Computed values

When zinc monosulfide in P3m1 is calculated with TM, the computed minimum vertical band gap is 2.301 eV. When ZnS (cubic, F-43m) is measured, the band gap is 3.68 eV (298 K). We ran SevenNet-l3i5 (machine-learned potential) on YTlSSe in P-6m2 and found that its enthalpy of formation is -1.44 eV atom⁻¹. We ran r2SCAN on Au2ZnGeTe2Se2 in P1 and found that its enthalpy of formation is -0.22 eV atom⁻¹. We ran LDA on MgCdZn2O4 in I-42m and found that its computed band-gap energy is 0.80 eV. We ran HSE06+D3(BJ) on WPtMo2S8 in P-6m2 and found that its volume is 17.0 Å^3/atom. When LaSeBr in P4/nmm is calculated with B3LYP, the computed minimum vertical band gap is 2.044 eV. When AsSbOS2 in P4/nmm is calculated with rMS-RPBEl (remark: doubtful: it includes the strain energy of another functional's geometry), the enthalpy of formation is -0.16 eV atom⁻¹. When wolfram in Im-3m (+1% strain applied along the [111] axis) is calculated with r2SCAN+rVV10, the ρλ perpendicular to the c-axis is 8.635 10⁻¹⁶ Ω m², the ρλ along the c-axis is 8.719 10⁻¹⁶ Ω m², the energy relative to the unstrained structure is 1.340 meV/atom and the stress along the uniaxial loading direction (positive for tension) is 3.071 GPa. When In3Al4P7 in R3m is calculated with HSE06, the computed minimum vertical band gap is 2.608 eV. When KRhTe2 in P-3m1 is calculated with rev-vdW-DF2, the elastic constant C13 is 24.80 GPa, the elastic constant C33 is 57.29 GPa, the elastic constant C44 is 22.94 GPa, the νH is 0.257, the isotropic aggregate VP is 3.638 km s⁻¹ and the transverse wave speed cT in a polycrystalline solid is 2.079 km s⁻¹. When TaAlIr3 in Cmcm is calculated with r2SCAN+SOC, the enthalpy of formation is -0.62 eV atom⁻¹. We ran HSE06 on strontium monoaluminate in C2 and found that its computed minimum vertical band gap is 6.063 eV. Experiment gives SrAl2O4 (P21) a band gap of 6.5 eV. When La2Ge2Te in R-3m is calculated with LDA, the enthalpy of formation is -1.12 eV atom⁻¹. We ran HSE06 on manganese monoselenide in Cmc2_1 and found that its computed band-gap energy is 3.47 eV. When MnSe (NaCl type, Fm-3m) is measured, the band gap is 2.5 eV. We ran rVV10 on BiSbSe2Te in Cm and found that its enthalpy of formation is -0.28 eV atom⁻¹. We ran PBEsol on ordered Mg0.5Hg0.5O in C2/c and found that its hole effective mass mh* harmonically averaged over directions is 1.058 m₀, its G_VRH is 40.09 GPa, its polycrystalline Young's modulus (Hill) is 106.2 GPa, its νH is 0.325 and its isotropic aggregate VP is 4.348 km s⁻¹. When Hf2PtSe3Te3 in Cm (-1% strain applied along the [010] axis) is calculated with r2SCAN+D3(BJ), the cell parameter a is 14.58 Å, the cell length b is 3.831 Å, the unit-cell edge length c is 9.019 Å, the theoretical density is 8.096 g/cm^3, the ⟨dNN⟩ is 2.648 Å and the shortest Te–neighbor distance in the first coordination shell is 2.691 Å. We ran HSEsol on Pt2CuLi in Fm-3m and found that its bulk modulus is 174 GPa. We ran HSE06 on NdOs2Al2B in P4/mmm and found that its volume is 16.5 Å^3/atom. When K2ThI2Br4 in C2/m is calculated with HSE06+D3(BJ) (remark: doubtful), the hole effective mass mh* harmonically averaged over directions is 0.733 m₀. When HgMg3Te2Se2 in Cmm2 is calculated with PBEsol (remark: doubtful), the εs is 10.9. We ran PBEsol on TiNbAl2 in P4/mmm and found that its density of electronic states g(E) within roughly 0.2 eV on either side of the Fermi level is 0.640 states/eV per atom, its mean Fermi speed is 4.382 10⁵ m/s, its G_VRH is 60.69 GPa, its polycrystalline Young's modulus (Hill) is 158.8 GPa, its elastic constant C11 is 167.3 GPa and its elastic constant C12 is 139.1 GPa. We ran HSE03 on Ti4MoNi in P4/mmm and found that its volume is 15.3 Å^3/atom. We ran r2SCAN on InGaAsBi in P-4m2 and found that its theoretical density is 6.450 g/cm^3, its ⟨dNN⟩ is 2.638 Å, its cell parameter a is 4.382 Å, its unit-cell edge length c is 12.56 Å and its mean distance between the bismuth site and the 4 closest atoms is 2.786 Å.